First-principles data

1. Rb3CrTe4 (I-43m), biaxial ε∥ = -1.5%, (001) plane: GGA-PBEsol total magnetic moment per atom 0.1 μ_B/atom
2. Heusler TaCo2Al, +1% biaxial strain parallel to (001), zero out-of-plane strain: PBEsol+SOC (remark: doubtful: the smearing may have much effect on the result) total magnetic moment per atom 0.5 μ_B/atom [measured: unstrained TaCo2Al (Fm-3m): saturation moment per atom = 0.375 μB]
3. IrNi7 (Fm-3m): r²SCAN total magnetic moment per atom 0.7 μ_B/atom
4. FeCoSi (Pnma): GGA-PBEsol (remark: doubtful: the run may have ended in a false, metastable or unconverged electronic or spin state) total magnetic moment per atom 0.6 μ_B/atom
5. BaGd2Te3 (C2/m): r²SCAN total magnetic moment per atom 0.0 μ_B/atom
6. ZrMoSe2Te2 (P2/m): LDA total magnetic moment per atom 0.0 μ_B/atom
7. BaFePtP2 (F222): MGGAC total magnetic moment per atom 0.0 μ_B/atom
8. Mn2Co3In (Cmmm), in the Mn2Co3Al lattice: optPBE-vdW total magnetic moment per atom 1.3 μ_B/atom
9. Cs3Fe2NiF9 (C2): r²SCAN total magnetic moment per atom 0.1 μ_B/atom
10. Cu5CoPd3Pt (Pmm2): GGA-PBEsol total magnetic moment per atom 0.2 μ_B/atom
11. Sr2UCu2S5 (C2/m): LDA total magnetic moment per atom 0.2 μ_B/atom
12. FeTa2TeS5 (Cm): MGGAC total magnetic moment per atom 0.3 μ_B/atom
13. Mn2MoS2Se4 (P3m1): HSE total magnetic moment per atom 0.7 μ_B/atom
14. tetrataenite (NiFe), +2.25% [001]/[100] shear strain: r²SCAN total magnetic moment per atom 1.8 μ_B/atom [measured: unstrained Fe0.5Ni0.5 (alloy, Fm-3m): saturation moment per atom = 1.65 μB (magnetisation)]
15. MoAu3 (I4/mmm): LDA total magnetic moment per atom 0.2 μ_B/atom
16. IrNi6Cu (P4/mmm): GGA-PBEsol total magnetic moment per atom 0.4 μ_B/atom
17. MnFe3PtNi (Pmm2): HSE total magnetic moment per atom 2.3 μ_B/atom
18. MnFePt2Ni4 (Pmm2), biaxial ε∥ = +1.6%, (001) plane: GGA-PBEsol total magnetic moment per atom 1.2 μ_B/atom
19. Ti8Co6PdPt (P2/m): TM total magnetic moment per atom 0.4 μ_B/atom
20. EuNiSi3 (I4mm): BEEF-vdW total magnetic moment per atom 1.3 μ_B/atom
21. SrMnSb2 (P4/nmm), biaxial ε∥ = -0.75%, (001) plane: r²SCAN total magnetic moment per atom 0.0 μ_B/atom
22. CuGeF4 (C2/c), 9 GPa: r²SCAN total magnetic moment per atom 0.2 μ_B/atom
23. BaCoO2 (Cmme), +1.5% biaxial strain in the (010) plane, other dimensions held: r²SCAN total magnetic moment per atom 0.0 μ_B/atom
24. Mn2Cr3AlS8 (R-3m): PBEsol+SOC total magnetic moment per atom 0.1 μ_B/atom
25. ScPtCo2 (P4/mmm), 90° spin spiral: GGA-PBEsol total magnetic moment per atom 0.0 μ_B/atom
26. MgMn3SSe3 (P3m1): GGA-PBEsol total magnetic moment per atom 1.9 μ_B/atom
27. Co4Al3 (I4/mmm): BLYP total magnetic moment per atom 0.7 μ_B/atom
28. Mo5Mn3 (P4/mmm): r²SCAN (remark: doubtful) total magnetic moment per atom 0.8 μ_B/atom
29. ordered Hf0.5Zr0.5Mn2 (F-43m), parallel spins: WC total magnetic moment per atom 0.5 μ_B/atom
30. CoNiCu (I4mm): rMGGAC (remark: doubtful: the run may have ended in a false, metastable or unconverged electronic or spin state) total magnetic moment per atom 0.8 μ_B/atom
31. RbErS2 (R-3m), 4 GPa: SOGGA total magnetic moment per atom 0.8 μ_B/atom
32. LiNbO3-type TiMnO3, 2.5 GPa: HSE total magnetic moment per atom 0.0 μ_B/atom